Simulation summary

We ran r²SCAN on SiBCNH3Cl5 (P21/m) and found that its V/N is 19.3 Å^3/atom. Measurements on SiBCNH3Cl5 (P21/m) find a volume of 18.13 Å³/atom (100 K, diffraction).
We ran r²SCAN on Pt$_{2}$Si$_{3}$ (#15) (spin polarisation off) and found that its mass per unit volume is 9.86 g/cm3, its atomization energy per atom is 5.61 eV atom⁻¹ and its total DOS at the Fermi energy is 0.229 per eV per atom.
When a (114) slab of Al$_{2}$CdAu$_{7}$ (#139) is calculated with r²SCAN, the surface energy is 0.89 J m-2.
We ran HSE on Ag$_{2}$CaS$_{2}$ (#164) and found that its calculated minimum vertical gap between the valence and conduction bands is 1.86 eV.